Calculated properties

Task: estimate the PBE result for MgZn2O3 (Cm, #8) (+1% uniaxial strain parallel to [010]).
Answer: average volume per atom 12.4 Å^3/atom

Task: estimate the LDA result for KRbCu2O3 (R-3m, #166) (external pressure of 3 GPa).
Answer: average volume per atom 19.2 Å^3/atom

Q: What does LDA give for TiO (P4_2/mmc, #131) (external pressure of 10 GPa)?
A: The average volume per atom is 11.2 Å^3/atom.
When TiO (Fm-3m) at ambient pressure is measured, the volume is 9.89 Å³/atom (diffraction).

Task: estimate the PBE result for Pb2ZrGeO6 (Amm2, #38) (-1.2% (100) biaxial strain).
Answer: average volume per atom 14.1 Å^3/atom